PET-OMAD-S+D3(BJ) (machine-learned potential) predicts that ordered AgAl0.5Ga0.5Te2 [I-4] has an energy of formation of -0.1 eV per atom. LDA gives HfIrPZr [Pm] a density of states within about 0.2 eV of the Fermi level of 0.642 states/eV per atom. GGA-PBEsol predicts that MnFePd2 [P4/mmm] (remark: not the ground state; doubtful: it includes the strain energy of another functional's geometry) has an energy of formation of 0.0 eV per atom. MACE-MPA-0 (machine-learned potential) gives AlAs6Ga5 [C222] a lowest optical phonon at the zone centre (negative if imaginary) of 76.19 cm⁻¹. GGA-PBEsol predicts that magnesium germanium nitride [R-3m] (lattice fixed to that of MgSnN2) has a computed band gap of 1.0 eV. Experimentally, MgGeN2 (Pna21) has a band gap of 4.28 eV (film, optical transmittance). SevenNet-0 (machine-learned potential) predicts that Hf2Ni2Sn [P4/mbm] has an energy of formation of -0.6 eV per atom. rev-vdW-DF2 predicts that 2H-molybdenum(IV) telluride (remark: without LO-TO splitting) has a top optical phonon of 285 cm⁻¹. When it is measured, the highest zone-centre phonon is 290 cm⁻¹ (micro-Raman). revTPSS predicts that InO3Sc [R3c] has a mean electron mass of 0.37 electron masses. HSE06@PBE predicts that ordered In0.5Al0.5P0.5As0.5 [R3m] has a computed band gap of 1.5 eV. r2SCAN+D3(BJ) predicts that MoNbReS8W [Pmm2] has a lattice constant a of 3.237 Å, a lattice constant b of 11.97 Å, a lattice constant c of 5.548 Å, a density of 6.300 g/cm³ and a mean distance to the nearest neighbour of 2.402 Å. GGA-PBEsol predicts that Sr4SeS3 [Pm-3m] has a volume of 28 Å³ per atom. LDA predicts that Ta2TiN3 [P-6m2] (at 4 GPa) has a lattice constant a of 2.881 Å, a lattice constant c of 8.321 Å, a density of 12.54 g/cm³, a mean distance to the nearest neighbour of 2.158 Å and a mean distance from the Ti site to its 6 nearest neighbours of 2.144 Å.